magnesium cadmium telluride Mg3CdTe4 in Pm-3m / DFT (LDA) / formation energy from the elements: -0.66 eV atom⁻¹
Bi1 In2 Sb1 Te6 in Pm / rVV10 / formation energy from the elements: -0.20 eV atom⁻¹
CdSnO3 in R3c / PBEsol+D3 (remark: doubtful: it includes the strain energy of another functional's geometry) / formation energy from the elements: -1.54 eV atom⁻¹
zirconium tantalum selenide Zr3TaSe8 in C2/m, 2D sheet, layer count 1 / TM (remark: doubtful: it includes the strain energy of another functional's geometry) / formation energy from the elements: -1.19 eV atom⁻¹
Ta-Pd compound TaPd2 in I4/mmm / hybrid DFT (HSE06) (remark: doubtful: it includes the strain energy of another functional's geometry) / formation energy from the elements: -0.60 eV atom⁻¹
Ru2Ir2Co in R3m / SOGGA (remark: doubtful: it includes the strain energy of another functional's geometry) / formation energy from the elements: 0.06 eV atom⁻¹
Pd8 S1 Si2 in C2/m / TM (remark: doubtful: it includes the strain energy of another functional's geometry) / formation energy from the elements: -0.51 eV atom⁻¹
Cs5Na3Te8 in Cm / DFT (r2SCAN) (remark: doubtful: it includes the strain energy of another functional's geometry) / formation energy from the elements: -0.94 eV atom⁻¹
C3 N2 Zr6 in C2/m / r²SCAN+D3(BJ) / formation energy from the elements: -1.43 eV atom⁻¹
nickel copper sulfide NiCuS4 in C2/c, 2D sheet, layer count 1 / DFT (r2SCAN) (remark: doubtful: it includes the strain energy of another functional's geometry) / formation energy from the elements: -0.19 eV atom⁻¹
NiWO4 in P2/c / hybrid DFT (HSE06) (remark: not the ground state; doubtful: it includes the strain energy of another functional's geometry) / formation energy from the elements: -1.96 eV atom⁻¹ [observed: formation enthalpy -1130 kJ/mol (298 K, Kubaschewski's thermochemical tables)]
Nb-W-Mo compound Nb2WMo in Fm-3m / BEEF-vdW (remark: doubtful: it includes the strain energy of another functional's geometry) / formation energy from the elements: -0.08 eV atom⁻¹
Al2 As1 Ga1 In3 P5 in Cm / PET-OMAD-S (machine-learned potential) / formation energy from the elements: -0.33 eV atom⁻¹
K5AuO2Te in P4/mmm / MACE-MPA-0 (machine-learned potential) / formation energy from the elements: -1.14 eV atom⁻¹
copper oxide Cu2O in Cmcm / MACE-MPA-0 (machine-learned potential) / formation energy from the elements: -0.41 eV atom⁻¹ [observed: Cu2O (Pn-3m): formation enthalpy -171 kJ/mol (298 K)]
strontium calcium oxide SrCa5O6 in C2/m / SOGGA (remark: doubtful: it includes the strain energy of another functional's geometry) / formation energy from the elements: -2.93 eV atom⁻¹
Pt2ZnSi2 in C2/m / PET-OMat-S (machine-learned potential) / formation energy from the elements: -0.51 eV atom⁻¹
La-Zn-Ga compound La2ZnGa2 in C2/m / hybrid DFT (HSE06) (remark: doubtful: it includes the strain energy of another functional's geometry) / formation energy from the elements: -0.65 eV atom⁻¹
Ge1 Mn4 S8 in F-43m / DFT (r2SCAN) / formation energy from the elements: -0.75 eV atom⁻¹
scandium zirconium nitride ScZr5N6 in C2/m / SevenNet-l3i5 (machine-learned potential) / formation energy from the elements: -1.77 eV atom⁻¹
scandium zirconium selenide ScZrSe3 in P-6c2 / AM05 (remark: doubtful: it includes the strain energy of another functional's geometry) / formation energy from the elements: -1.50 eV atom⁻¹
La-Y-Au compound LaYAu4 in P4/mmm / DFT (LDA) (remark: doubtful: it includes the strain energy of another functional's geometry) / formation energy from the elements: -0.77 eV atom⁻¹
lanthanum bismuth aluminum oxide LaBiAl2O6 in Imm2 / DFT (r2SCAN) / formation energy from the elements: -2.93 eV atom⁻¹
Nb-Ni-Al compound NbNiAl2 in P4/mmm / r²SCAN+rVV10 / formation energy from the elements: -0.53 eV atom⁻¹